Calculated properties

When In substituting for Sn in ZrSnS4 (P3m1) (1 in 4) is calculated with r²SCAN+rVV10 (remark: doubtful: it includes the strain energy of another functional's geometry), the substitution energy is 0.78 eV. We ran DFT-LDA on a (11-20)-oriented NiAgIn surface (P3m1, trigonal) (4.4 Å thick film) and found that its electron work function is 4.53 eV. We ran WC on a (100) film of CaPd2As2 (about 9 Å thick (on the ordered crystal's own axes), with P for the outermost As) (remark: doubtful) and found that its electronic density of states near the Fermi level (within about 0.2 eV) is 0.507 states/eV per atom. When the point defect Sn_S⁰ (next to 1 Sn) in SrSnS3 (Pnma, orthorhombic) (40-atom supercell, elemental reference states) is calculated with GGA-PBE (remark: doubtful: it includes the strain energy of another functional's geometry), the energy of formation is 3.21 eV. We ran GGA-PBEsol on the (0001) surface of α-Ga2O3 (R-3c) (9.0 Å film) and found that its surface energy is 1.10 J/m2. When a (100)-oriented Ca2Au2Pb surface (P4/mbm, tetragonal) (4.0 Å thick film) is calculated with revPBE (remark: doubtful), the electronic density of states near the Fermi level (within about 0.2 eV) is 0.575 states/eV per atom. We ran MACE-MPA-0 (machine-learned potential) on the point defect Fe_Ni in gamma-nickel (1 of 27 replaced) and found that its substitution energy is -0.30 eV. When TiO2 (rutile, P42/mnm) is measured, the electron affinity is 3.9 eV (approximate). We ran GGA-PBE on a (110)-oriented rutile titanium(IV) oxide surface (13.0 Å thick film) and found that its conduction band minimum below the vacuum level is 5.26 eV. We ran GGA-PBE on Mg substituting for In in hcp In (P63/mmc) (1 in 36) and found that its electronic density of states near the Fermi level (within about 0.4 eV) is 0.494 states/eV per atom. We ran PBE+rVV10L on the (010) surface of Ga2AlAs3 (Imm2) (6.0 Å film) and found that its ionization energy is 5.21 eV. We ran GGA-PBEsol on the point defect Cl_S in lanthanum copper oxysulfide (P4/nmm, tetragonal) (1 of 8 replaced) and found that its a-axis length is 3.988 Å, its unit cell dimension c is 8.487 Å, its mean distance between the dopant and its 4 nearest neighbours is 3.184 Å and its change in average atomic volume is 3.960 %. When the (001) surface of CdSnO3 (C2/m) (7.0 Å film) is calculated with GGA-PBEsol, the average nearest-neighbor distance is 2.046 Å, the distance between the top and bottom atomic planes of the slab is 7.253 Å and the minimum nearest-neighbour distance is 2.018 Å. We ran PET-MAD-S 1.6 (machine-learned potential) on Cs2PbGeI6 (P4/m, tetragonal) and found that its GH is 8.42 GPa, its Young's modulus E in the Hill approximation is 21.70 GPa, its maximum zone-centre phonon frequency ω_max of the modelled cell is 120.2 1/cm, its VRH Poisson's ratio is 0.288, its polycrystalline longitudinal sound velocity is 2.444 km/s and its transverse elastic wave velocity in the polycrystal is 1.334 km/s. We ran GGA-PBEsol on the point defect Vac_N⁰ in aluminium nitride (F-43m, cubic) (aluminum-rich, 54 atoms/cell) and found that its energy of formation is 2.81 eV. Experiment gives MgZn2O3 (alloy, P63mc) a band gap of 3.99 eV (film, optical transmission). We ran PBEsol0 on MgZn2O3 (P3m1, trigonal) and found that its calculated largest gap near EF is 3.586 eV and its calculated highest occupied to lowest unoccupied eigenvalue gap is 3.586 eV. When a (110)-oriented L10 NiFe surface (7.0 Å thick film) is calculated with GGA-PBEsol, the electronic density of states near the Fermi level (within about 0.2 eV) is 1.068 states/eV per atom and the maximum local spin moment is 2.882 μ_B. When the point defect Sb_S in TaMoS2Se2 (P-6m2, hexagonal) (biaxially strained by -3% in the ordered crystal's own (0001) plane, 1 out of 8) is calculated with GGA-PBE (remark: doubtful), the electronic density of states near the Fermi level (within about 0.4 eV) is 0.540 states/eV per atom. We ran DFT-LDA on lutetium nickel borocarbide (I4/mmm, tetragonal) and found that its electronic density of states near the Fermi level (within about 0.2 eV) is 0.514 states/eV per atom. When the point defect Vac_Hf⁰ (site 2 of 3) in ordered Hf1.5Zr0.5Mo0.5W0.5N3 (R3, rhombohedral) (48-atom supercell, elemental reference states) is calculated with optB86b-vdW (remark: doubtful: it includes the strain energy of another functional's geometry), the energy of formation is 2.29 eV. We ran PET-OMat-S (machine-learned potential) on WSBr (F-43m, cubic) and found that its incompressibility is 48 GPa. When the point defect P_i⁰ in AlB3P4 (P-43m, cubic) (32-atom supercell, elemental reference states) is calculated with GGA-PBEsol, the energy of formation is 3.17 eV. When SnSi2Ge3 (I-4m2, tetragonal) is calculated with GGA-PBEsol, the calculated direct band gap is 0.159 eV. When the point defect Si_Ge in germanium (P-3m1, trigonal) (-2% biaxial strain in the (0001) plane, 1/36 doping) is calculated with HSE06 hybrid DFT, the calculated largest gap near EF is 0.641 eV and the calculated highest occupied to lowest unoccupied eigenvalue gap is 0.641 eV. We ran rev-vdW-DF2 on a free-standing 2D crystal of PtSSe (C2/m, monoclinic) (2 monolayers) and found that its conduction band minimum below the vacuum level is 4.94 eV.